Calculated properties

compound & symmetry & case & functional & result & observed \\
\hline
Ba4Ca2In4NOF25 & Pm & - & DFT (r2SCAN) & formation energy -3.27 eV per atom & - \\
CsSrSb & P4/nmm & - & r²SCAN+rVV10 & volume 47.2 Å³ per atom & - \\
NiAs-type VTe & P63/mmc & - & r²SCAN+rVV10 & volume 22.5 Å³ per atom & volume 20.61 Å³/atom (diffraction) \\
Hf2Mn3Ge & R-3m & - & DFT (r2SCAN) & shear modulus 95 GPa; Young's modulus 213 GPa & - \\
TeO & P21 & - & r²SCAN+rVV10 & formation energy -0.82 eV per atom & - \\
HfMnSi (11-21) & P-62m & - & DFT (r2SCAN) & surface energy 2.00 J/m² & - \\
La2NiMnO6 & P-1 & - & r²SCAN+U & density 6.63 g/cm³; energy above competing phases 92 meV/atom & - \\
CaIn2O2 & P-3m1 & - & DFT (r2SCAN) & volume 19.4 Å³ per atom & - \\
Ti2Ni3Bi3 & P4/m & - & r²SCAN+rVV10 & volume 18.9 Å³ per atom & - \\
K2O & Pnma & - & DFT (PBEsol) & formation energy -1.03 eV per atom & K2O (Fm-3m): formation enthalpy -361.5 kJ/mol (298 K) \\
CaMnAl2O6 & P21/c & - & r²SCAN+U & largest atomic moment 2.66 μB; magnetisation 0.00 T; lead of parallel spins over the best other order -3 meV per magnetic atom & - \\
LaMg3N3 & C2/m & - & DFT (r2SCAN) & formation energy -1.06 eV per atom & - \\
Ca2TcSiO6 & P21/c & - & hybrid DFT (HSE06) & calculated band gap 2.73 eV & - \\
NiTh5N4 & R3m & - & DFT (r2SCAN) & formation energy -1.34 eV per atom & - \\
MgZr(SO4)3 & R3c & - & diffusion Monte Carlo on cohesion (with LDA's fixed nodes, against r²SCAN) & correction by diffusion Monte Carlo to the cohesive energy -0.10 eV per atom & - \\
MnNi2Ga3 & P-3m1 & - & DFT (r2SCAN) & density 8.25 g/cm³; energy above competing phases 112 meV/atom; cohesive energy 3.78 eV/atom; states at Fermi level 0.39 per eV per atom & - \\
MnNiSi2 & P21 & double counting: fixed, bands: r2scan, kelvin: 600 & r²SCAN+DMFT at 600 K with a fixed double counting, paramagnetic & paramagnet's gap by DMFT 0.0 eV; paramagnet's largest lasting local moment along one axis by DMFT 0.60 μB; largest instantaneous local moment along one axis by DMFT 1.89 μB & - \\
Zn11Fe2O14 & P2/m & - & r²SCAN+U & bulk modulus 156 GPa & - \\
Mg3WP4 & P-3 & - & r²SCAN+rVV10 & formation energy -0.52 eV per atom & - \\
MnFeVO5 & Cmc21 & - & r²SCAN+U & shear modulus 33 GPa; Young's modulus 89 GPa & - \\
Fe5AlH4 & P-3m1 & - & DFT (r2SCAN) & largest atomic moment 2.44 μB; magnetisation 0.00 T; size of the spin polarisation at Fermi level 0.00 %; lead of parallel spins over the best other order -25 meV per magnetic atom & - \\
Ba3Ru2P4 & C2/c & - & DFT (r2SCAN) & volume 26.0 Å³ per atom & - \\
V2AgAl & P4/nmm & - & DFT (r2SCAN) & states at Fermi level 0.26 per eV per atom & - \\
Li2Cu3O4 & C2/m & - & r²SCAN+U & volume 9.5 Å³ per atom & - \\
AlBN2 & Pm & - & DFT (r2SCAN) & density 2.81 g/cm³; energy above competing phases 380 meV/atom; cohesive energy 5.96 eV/atom & - \\
FeGa3O6 & P-6m2 & - & r²SCAN+rVV10 & formation energy -1.94 eV per atom & - \\
ZrO(C2O4) & R-3m & - & r²SCAN+rVV10 & magnetic moment 0.00 μB per atom & - \\
Pd2Si & P-62m & - & DFT (r2SCAN) & shear modulus 53.3 GPa; Young's modulus 146 GPa & - \\
Mn3MoN4 & P3m1 & - & DFT (r2SCAN) & volume 9.6 Å³ per atom & - \\
NaBi2InSe4 & R-3m & start: HSE06 & G0W0 from HSE06 with spin-orbit coupling & margin of the class by G0W0 0.33 eV; inversion energy by G0W0 (negative if inverted) 0.33 eV & - \\
Li5Fe4Co2As6 & Cmm2 & - & DFT (r2SCAN) & largest atomic moment 2.63 μB; magnetisation 0.00 T; size of the spin polarisation at Fermi level 0.00 % & - \\
AgGaS2 & I4/mcm & - & DFT (r2SCAN) & formation energy -0.47 eV per atom & AgGaS2 (I-42d): formation enthalpy -302.8 kJ/mol (298 K, EMF) \\